compound  symmetry  case  functional  result  experimental value
NaBiF2I2  No. 99  -  PBE  density ρ 5.338 g cm⁻³; avg. NN distance r_NN 2.719 angstrom; lattice parameter a 4.358 angstrom; c-axis lattice parameter 8.579 angstrom; mean I-site bond distance (CN = 13) 3.705 angstrom  -
LiCrSi2O6  No. 15  no spin  PBE  cell volume per atom 10.1 Å³ per atom  LiCrSi2O6 (C2/c): volume = 10.15 Å³/atom (335 K, diffraction)